Simulation summary

[a hydrogen-like model (on r2SCAN's band mass)] MgAl2O4 spinel, aluminum self-interstitial (remark: a hydrogen-like estimate): defect's donor level by DD-RSH-CAM, below the conduction-band bottom = 0.09 eV
[learned potential, on a structure that it relaxed and DFT didn't] ZrTi2Ge (#63), (010) surface, slab: large: adsorption energy of CO by a learned potential, on a structure that it relaxed and DFT didn't = -1.47 eV
[hybrid DFT (HSE06)] Na3Fe5O9 (#15): volume = 12.6 Å³/atom; vs lab value: volume = 12.59 Å³/atom (diffraction)
[r2SCAN+rVV10] Tb5HgSe4 (#87), neutral vacancy on the selenium sublattice, selenium-rich environment: formation energy = 4.88 eV